Computed values

L12 Ag3In by r²SCAN → lattice parameter a 4.185 Å [observed: a = 4.144 Å (diffraction)]
LaNiSi(110) (I41md), film 4.4 angstroms in thickness by DFT-LDA → ⟨dNN⟩ 2.360 Å, film thickness measured between the outermost atomic centers 3.130 Å, shortest interatomic distance 2.202 Å
InGa3AlP5 (R3m) by GGA-PBEsol (remark: doubtful) → electron effective mass 0.12 m_0
monoclinic zinc tungsten oxide(001), film 10.0 angstroms in thickness by GGA-PBEsol → valence band maximum below the vacuum level 7.6 eV
Si3GeC2 (Cc), (010) surface, 5.0 Å film by rSCAN (remark: doubtful: it includes the strain energy of another functional's geometry) → surface energy 1.5 J/m²
Hf4CP4 (I4/mmm) by PET-OMat-S+D3(BJ) (machine-learned potential) (remark: doubtful: the cell is unstable against strain in DFT) → single-crystal elastic constant C44 2.69 GPa, Poisson's ratio (Voigt–Reuss–Hill average) 0.428
cubic BaPtAs(001), film 6.7 angstroms in thickness by BLYP (remark: doubtful: it includes the strain energy of another functional's geometry) → surface energy 0.4 J/m²
TaSnSe4 (C2/m), nanosheet, thickness of 2 layers by GGA-PBE → computed electronic band gap 0.0 eV
MnFe2 (P-3m1) by MEAM (force field) → atomic volume 12 Å^3/atom
barium hexafluorostannate (BaSnF6) (R-3), (11-20) surface, film 7.6 angstroms in thickness by GGA-PBE → EA 4.0 eV
PtPdSi2 (P21/m) by GGA-PBEsol → density of electronic states g(E) within roughly 0.4 eV on either side of the Fermi level 0.262 states/eV per atom
AuCuSn2 (R3) by r²SCAN → lattice parameter a 7.402 Å, lattice parameter c 15.83 Å, density 9.906 g/cm^3, ⟨dNN⟩ 2.651 Å, average distance from Au to its 8 nearest neighbors 2.794 Å
SnGe3O8 (Pmmm) by HSE → computed electronic band gap 2.9 eV
ZrO2 (P42/nmc), (100) surface, 7.2 Å film by GGA-PBEsol → EA 2.5 eV [observed: ZrO2 (phase not stated): electron affinity 2.07 eV]
Bi3SbSe3Te3 (Pm) by PET-MAD-S 1.6+D3(BJ) (machine-learned potential) (remark: without LO-TO splitting) → highest optical phonon frequency at Γ 181 cm⁻¹
RhCoAl2 (P4/mmm), (110) surface, 4.2 Å film by GGA-PBE → total magnetic moment per atom 0.2 Bohr magnetons per atom
GeSiO4 (P21/c) by GGA-PBE → lattice parameter a 5.169 Å, b lattice parameter 4.370 Å, lattice parameter c 5.168 Å
4H-germanium(0001), 6.6 Å layer with hydrogen surface passivation by HSEsol → EA 3.6 eV
W3MoS4Te4 (Pm), As substituting for S (site 2 of 4), 1 in 8 by r²SCAN → density of electronic states g(E) within roughly 0.4 eV on either side of the Fermi level 0.235 states/eV per atom
Si5C3Ge2 (Cm), neutral Si vacancy (site 2 of 3), 30-atom cell by PBE+D3(BJ) → density of electronic states g(E) within roughly 0.4 eV on either side of the Fermi level 0.131 states/eV per atom
PdCoPt3Ni3 (P-4m2) by r²SCAN → density of electronic states g(E) within roughly 0.4 eV on either side of the Fermi level 0.948 states/eV per atom, spin polarization around the Fermi energy -59.03 %, largest atomic spin magnetic moment 2.191 Bohr magnetons
RuIr(11-20) (P-6m2), film 5.4 angstroms in thickness by GGA-PBEsol → surface energy 3.7 J/m²
FeNiSb2S2 (Pm), neutral sulfur-site vacancy (next to 1 Fe, 2 Ni and 1 Sb), supercell of 24 atoms by GGA-PBE → density of electronic states g(E) within roughly 0.4 eV on either side of the Fermi level 0.582 states/eV per atom, spin polarization around the Fermi energy -10.71 %, total spin moment per cell 1.451 Bohr magnetons, largest atomic spin magnetic moment 1.334 Bohr magnetons
CoCu(11-20) (R-3m), film 3.7 angstroms in thickness by EAM (force field) → surface energy 2.0 J/m²